r2SCAN meta-GGA gives cubic K2SnCl6 in Fm-3m, no. 225 (biaxially strained by +1% in the (001) plane) an energy relative to the unstrained cell of 0.226 meV/atom and a mean in-plane stress, positive in tension of 0.220 GPa. As measured, InP (F-43m) has a volume of 25.03 Å³/atom (diffraction). DFT (PBEsol) predicts that rock-salt InP in Fm-3m has a volume of 20.3 Å³/atom.